formula  space group  system  theory  result  measured
Pt$_{2}$SnS$_{4}$Se$_{2}$  P3m1  uniaxial strain ∥ [1$\bar{1}$00]: -3%  rVV10  mean atomic volume 21.3 A^3/atom  -
Al2O3  P63/mmc  at 12 GPa  r2SCAN  theoretical E$_{g}$^dir 5.693 eV  Al2O3 (α, R-3c) at ambient pressure: band gap = 8.8 eV (direct)
MoAl  P63/mmc  on the lattice of TaAl  MS2  average DOS within approximately ±0.2 eV of the Fermi level 0.677 states/eV per atom; Fermi-surface average of v$_{F}$ 5.701 10⁵ m/s  -
intermetallic ZrMoZn$_{4}$  F$\bar{4}$3m  -  r2SCAN  average DOS within approximately ±0.2 eV of the Fermi level 0.407 states/eV per atom  -
Pb2LaNbO6  I4/m  -  HSE06  theoretical E$_{g}$^dir 2.953 eV; hole effective mass (harmonic mean over directions) 0.616 m_e  -
SrSiP  P4/nmm  -  HSE06  theoretical band gap E$_{g}$ 0.00 eV  -
Li$_{2}$CsAsBr$_{6}$  R$\bar{3}$  -  PET-OMat-S (machine-learned potential)  G$_{VRH}$ 5.70 GPa; VRH Young's modulus 14.65 GPa; elastic stiffness c11 25.81 GPa; elastic stiffness c12 8.23 GPa; elastic stiffness c13 4.91 GPa; elastic stiffness c33 17.61 GPa  -
stannite Cu2CdGeSe4  I-42m  -  r2SCAN  theoretical E$_{g}$^dir 0.153 eV  band gap = 1.29 eV (300 K)